Simulation summary

At the GFN1-xTB (tight binding) level, Mo1 S4 Ti1 (P-6m2) (remark: doubtful: it relaxed to a cell whose proportions differ from the given one's by over 8%) shows a V/N of 17.6 Å3/atom.

At the PET-OMAD-S (machine-learned potential) level, O4 Ti1 W1 (Cmmm) (-3% uniaxial strain along [100]) shows a V/N of 10.5 Å3/atom.

At the PET-OMat-S (machine-learned potential) level, Co1 Mo1 Nb1 Ru1 (Pmmm) (+1% biaxial strain in the (100) plane) shows a V/N of 14.6 Å3/atom.

According to LDA, C3 Si2 (R3m) (-1% biaxial strain in the (11-20) plane) has a V/N of 9.3 Å3/atom.

According to MACE-MPA-0+D3(BJ) (machine-learned potential), Sc3In2N5 (I4/mmm) has a V/N of 11.8 Å3/atom.

At the PET-OMAD-S (machine-learned potential) level, TaSiC2 (R3m) (-2.4% uniaxial strain along [1-100]) shows a V/N of 12.0 Å3/atom.

At the LDA level, Ga1 In1 Se2 (R3m) (+4.5% uniaxial strain along [1-100]) shows a V/N of 26.3 Å3/atom.

At the PBEsol level, Co3Pt2Ni3 (P4mm) shows a V/N of 11.7 Å3/atom.

According to PBE, β-SnTe has a V/N of 32.9 Å3/atom. Measurements on SnTe (Fm-3m) find a volume of 31.45 Å³/atom (diffraction).

At the PET-MAD-S 1.6 (machine-learned potential) level, YNbCoAu (Amm2) (at 6 GPa) shows a V/N of 17.8 Å3/atom.

According to SevenNet-0 (machine-learned potential), As1 Br1 Ca1 Mg1 (Pmm2) has a V/N of 32.9 Å3/atom.

According to rigid-ion Morse (force field), Ge1 O6 Si2 (C222) (-1% biaxial strain in the (010) plane) has a V/N of 14.8 Å3/atom.